DFT results

compound  space group  case  measured  functional  cell volume per atom [Å³/atom]
Cs2GeCl5Br  I4mm  -  -  PET-OMAD-S (machine-learned potential)  30.2
LiYPo2  R-3m  -  -  DFT (r2SCAN)  31.0
Cu2UF6  P321  -  -  DFT (r2SCAN)  12.2
Rb2GeBr2I2  I4/mmm  ε_biax = -1% in the (001) plane  -  DFT (r2SCAN)  39.0
GaSc2N3  Cmcm  ε_biax = -3% in the (100) plane  -  PET-OMAD-S+D3(BJ) (machine-learned potential)  11.8
Ta2O5  C2/m  -  Ta2O5 (Pmmm): volume 12.73 Å³/atom (diffraction)  hybrid DFT (HSE06)  18.0
GaAl7P2As6  Pm  ε_biax = +2% in the (100) plane  -  hybrid DFT (HSE06)  22.8
FeB-type TiB  -  [100] axis strained uniaxially by +1.5%  unstrained TiB (Pnma): volume 10.67 Å³/atom (diffraction)  hybrid DFT (HSE06)  10.6